Computed values

With BEEF-vdW, we obtain for Ca<sub>4</sub>Sn<sub>3</sub>As<sub>5</sub> in Cm a heat of formation of -0.6 eV/atom.

With r2SCAN, we obtain for Ge<sub>5</sub>SSe<sub>2</sub>Te<sub>2</sub> in R3m (biaxial ε<sub>∥</sub> = +2%, (0001) plane) an energy relative to the unstrained structure of 5.542 meV per atom and an average in-plane stress (tensile positive) of 1.802 GPa.

With r2SCAN+D4, we obtain for Mg2Cd2Zn2SO5 in C2 an electron band mass of 0.22 m_0.

With r2SCAN, we obtain for TiZnGa in P-6m2 a cell length a of 4.200 Å, a lattice constant c of 2.956 Å, a calculated density of 6.728 g/cc and an avg. NN distance r<sub>NN</sub> of 2.563 Å.

With LAK, we obtain for Co<sub>2</sub>HfSi<sub>2</sub> in I4/mmm (biaxial ε<sub>∥</sub> = +2%, (110) plane) a DOS within ~0.2 eV of E<sub>F</sub> of 0.396 states/eV per atom.

Calculations on AgSn<sub>2</sub>Br<sub>5</sub> in C2/c with LDA (remark: doubtful) yield a directionally averaged hole effective mass (harmonic mean) of 1.580 m_0.

Calculations on CaCrMnP2 in I-4m2 (+3% biaxial strain in the (100) plane, other dimensions held) with PBEsol yield a lowest optical-branch frequency at the BZ center (negative for an imaginary mode) of 164.7 cm^-1.

With LDA, we obtain for Sn<sub>2</sub>SiGe<sub>3</sub> in P3m1 a volume per atom of 25 A^3/atom.

With PBEsol, we obtain for YMoO<sub>3</sub> in Pnma (+2.4% strain applied along the [001] axis) (remark: not the ground state; doubtful) a volume per atom of 12 A^3/atom.

Calculations on B2 titanium aluminide in Pm-3m with PBEsol yield a DOS within ~0.2 eV of E<sub>F</sub> of 1.174 states/eV per atom and a Fermi-surface average of v<sub>F</sub> of 2.703 10⁵ m/s.

Calculations on CsAg<sub>2</sub>F<sub>3</sub> in Immm with r2SCAN+D3(BJ)-ATM+SOC yield an electron band mass of 0.46 m_0.

In the lab, unstrained CdS (F-43m) shows a volume of 24.81 Å³/atom (diffraction). With AM05, we obtain for rock-salt cadmium sulphide (biaxial ε<sub>∥</sub> = -1%, (001) plane) a volume per atom of 20 A^3/atom.

With PET-MAD-S 1.6 (machine-learned potential), we obtain for SnSi<sub>3</sub>CGe<sub>3</sub> in Pmm2 an elastic Debye temperature θ<sub>D</sub> of 431.3 K.

With PET-OMat-S (machine-learned potential), we obtain for Ga5N2AsSb2 in R3m a heat of formation of 0.1 eV/atom.

As measured, TiF2 (Fm-3m) has a volume of 11.42 Å³/atom (diffraction). Calculations on TiF<sub>2</sub> (titanium difluoride) in R3m with rVV10 yield a volume per atom of 12 A^3/atom.

With SevenNet-l3i5 (machine-learned potential), we obtain for CaMn<sub>2</sub>P<sub>2</sub> in P-3m1 (+1.5% strain applied along the [0001] axis) an energy relative to the unstrained structure of 1.091 meV per atom and a uniaxial stress (tension positive) of 1.352 GPa.

Measurements on WSe2 (P63/mmc) find a smallest direct gap of 1.69 eV (as the energy of the A exciton, extrapolated to 0 K, by reflectance contrast spectroscopy, on a flake 20 nm thick). With rev-vdW-DF2, we obtain for 2H-WSe2 in P63/mmc (-3% uniaxial strain along [11-20]) a computed E<sub>g</sub> (direct) of 1.663 eV.

With PET-OMat-S (machine-learned potential), we obtain for Cu<sub>2</sub>CdTiS<sub>2</sub>Se<sub>2</sub> in Fmm2 a heat of formation of -0.6 eV/atom.

With MACE-MPA-0 (machine-learned potential), we obtain for YScZn<sub>6</sub> in P4/mmm a C<sub>44</sub> of 39.47 GPa, a ν<sub>H</sub> of 0.298, a longitudinal wave speed c<sub>L</sub> in a polycrystal of 4.245 km/s, a transverse acoustic velocity v<sub>T</sub> in polycrystalline form of 2.279 km/s and an elastic Debye temperature θ<sub>D</sub> of 294.8 K.

With r2SCAN, we obtain for Ga3P2Sb in Cm a heat of formation of -0.4 eV/atom.

Experimentally, AlP (F-43m) has a thermal conductivity of 92 W/(m K) (sphalerite, 300 K). With PET-MAD-S 1.6 (machine-learned potential), we obtain for zinc-blende aluminum phosphide in F-43m a lattice thermal conductivity (κ<sub>xx</sub> + κ<sub>yy</sub> + κ<sub>zz</sub>)/3 at 300 K of 117.7 W/(m·K) and a mean κ<sub>lat</sub> of the monoisotopic crystal at T = 300 K of 117.7 W/(m·K).

Calculations on MgIn<sub>2</sub>Te<sub>4</sub> (magnesium indium telluride) in I-42m with PBEsol yield a volume per atom of 34 A^3/atom.

With r2SCAN, we obtain for CaHgI2 in R-3m a heat of formation of -1.4 eV/atom.

With r2SCAN, we obtain for Sc<sub>4</sub>PAsBiSb in P2/m a volume per atom of 23 A^3/atom.